Simulation summary

PBEsol predicts that trigonal VTiZrN3 in P312 (remark: without LO-TO splitting) has a top optical phonon of 619 cm-1.
r2SCAN predicts that V2Cr2Mo in Amm2 has a density of 7.784 g/cm³, a mean distance to the nearest neighbour of 2.533 Å, a lattice constant a of 4.180 Å, a lattice constant b of 4.167 Å, a lattice constant c of 14.79 Å and a mean distance from Cr to its 8 nearest neighbours of 2.547 Å.
MS1 predicts that CaRuPtSi2 in I-4m2 has an energy of formation of -0.8 eV/atom.
PET-OMat-S (machine-learned potential) gives Zn5Sn3Se8 in R-3m a volume of 22 Å³/atom.
rigid-ion Morse (force field) predicts that titanium dioxide(B) in C2/m (remark: doubtful: it relaxed to a cell whose proportions differ from the given one's by over 8%) has a volume of 12 Å³/atom. In experiments on TiO2 (P42/mnm), the volume is 10.40 Å³/atom (diffraction).
r2SCAN gives trigonal Nb2Ta3TiC6 in P3m1 a resistivity from phonons at 300 K (in the basal plane) of 24.15 μΩ cm, a resistivity from phonons at 300 K (along c) of 24.56 μΩ cm, an electron-phonon coupling constant λ of 0.832 and an electrons' mean free path at 300 K of 3.748 nm.
r2SCAN predicts that orthorhombic PdCoSrBaN in Imma has a calculated band gap of 0.0 eV.
PET-MAD-S 1.6 (machine-learned potential) gives tetragonal ZnHfZr in I4mm an elastic constant C44 of 76.99 GPa, a Poisson's ratio (Hill average) of 0.352, a longitudinal speed of sound in a polycrystal of 3.877 km/s, a transverse speed of sound in a polycrystal of 1.853 km/s and an elastic Debye temperature of 229.1 K.
PBEsol gives HfTaN in P3m1 (on the lattice of HfZrN) a density of states within about 0.2 eV of the Fermi level of 0.259 states/eV per atom, a mean Fermi velocity of 4.096 10⁵ m/s, a Drude plasma energy (mean over directions) of 3.030 eV, a Drude plasma energy (in the basal plane) of 2.772 eV, a Drude plasma energy (along c) of 3.490 eV and a resistivity times mean free path, ρλ (mean over directions) of 27.44 10⁻¹⁶ Ω m².
r²SCAN+rVV10 gives cubic Fe5Zr in F-43m (pressure: 5 GPa) a net moment of 1.9 μB/atom.
SevenNet-l3i5+D3(BJ) (machine-learned potential) gives monoclinic OsCs2O2Br4 in C2/m a lowest optical phonon at the zone centre (negative if imaginary) of 14.89 cm⁻¹.
Stillinger-Weber (force field) predicts that monoclinic Hg2Cd4S3Se3 in Cm has a volume of 26 Å³/atom.
MACE-MPA-0 (machine-learned potential) gives tetragonal AlCuPt2Co2 in P4mm (remark: without LO-TO splitting) a top optical phonon of 269 cm-1.
SOGGA gives ZrCu2 in P21/m (on the lattice of ZrGe2) a density of states within about 0.2 eV of the Fermi level of 0.996 states/eV per atom.
r2SCAN gives Ta3Cr2 in I4/mmm a calculated band gap of 0.0 eV.
PBEsol predicts that orthorhombic PtK2Te2 in Cmc21 has a shear modulus (Hill average) of 8.01 GPa, a Young's modulus (Hill average) of 21.63 GPa, a Poisson's ratio (Hill average) of 0.351, a longitudinal speed of sound in a polycrystal of 2.544 km/s and a transverse speed of sound in a polycrystal of 1.220 km/s.
PET-OMat-S (machine-learned potential) gives CoPtSi4 in P4/mmm a volume of 14 Å³/atom.
PBEsol predicts that orthorhombic In2SrBaN2 in Imma has an energy of formation of -0.5 eV/atom.
LDA predicts that chalcopyrite CuBSe2 in I-42d has a calculated band gap of 1.3 eV.
PBEsol gives cubic CdMgRb2F6 in Fm-3m a calculated band gap of 5.1 eV.
PBEsol gives orthorhombic PdTi2Si2 in Immm an elastic Debye temperature of 539.8 K.
HSE06 predicts that triclinic WCrCl4F2 in P-1 has a largest spin moment on one atom of 3.197 μB.
PET-MAD-S 1.6 (machine-learned potential) predicts that triclinic W10MoNb in P-1 has a shear modulus (Hill average) of 115.8 GPa, a Young's modulus (Hill average) of 295.5 GPa, a Poisson's ratio (Hill average) of 0.276, a longitudinal speed of sound in a polycrystal of 4.630 km/s, a transverse speed of sound in a polycrystal of 2.577 km/s and an elastic Debye temperature of 338.5 K.
PET-OMat-S (machine-learned potential) predicts that rhombohedral Sr4N2ClI in R-3m has a shear modulus (Hill average) of 26.57 GPa, a Young's modulus (Hill average) of 65.99 GPa, an elastic constant C11 of 85.51 GPa, an elastic constant C12 of 25.30 GPa, an elastic constant C13 of 21.43 GPa and an elastic constant C33 of 77.16 GPa.
PET-OMat-S (machine-learned potential) predicts that LaCoIn5 in P4/mmm has an energy of formation of -0.3 eV/atom.
SCAN gives cubic ZnIr2Hf in Fm-3m a density of states within about 0.2 eV of the Fermi level of 0.082 states/eV per atom.
r2SCAN predicts that triclinic K2SeSO5 in P1 has a calculated band gap of 4.2 eV.
rVV10 predicts that tetragonal Pt2Zr2Ca in I4/mmm has a volume of 24 Å³/atom.
r2SCAN predicts that monoclinic KRbSe5 in Cm has an energy of formation of -0.7 eV/atom.
PBEsol gives tetragonal Cu2BaO4 in I41/a an energy of formation of -1.3 eV/atom.
EAM (force field) predicts that tetragonal CuAg2Mo2 in I4mm (+1.6% axial strain in the [001] direction) (remark: doubtful: it relaxed to a cell whose proportions differ from the given one's by over 8%) has a volume of 16 Å³/atom.
OFR2 predicts that triclinic CrTi5 in P-1 has a density of states within about 0.2 eV of the Fermi level of 1.179 states/eV per atom.